First-principles data

Calculations on rhombohedral Ca$_{3}$Cl$_{2}$Se$_{2}$ (space group R$\bar{3}$m) with an estimate of Ce³⁺'s light (PBEsol ΔSCF and a learned potential's force constants, scaled to measurement) yield an estimated energy of Ce³⁺'s 5d-4f emission of 2.69 eV. Calculations on tetragonal GeO$_{5}$Sr$_{3}$ (space group I4cm) with an estimate of Ce³⁺'s light (r2SCAN+U ΔSCF and a learned potential's force constants, scaled to measurement) yield an estimated energy of Ce³⁺'s 5d-4f emission of 2.32 eV. Calculations on YSGG garnet with an estimate of Ce³⁺'s light (r2SCAN+U ΔSCF and a learned potential's force constants, scaled to measurement) yield an estimated energy of Ce³⁺'s 5d-4f emission of 2.67 eV.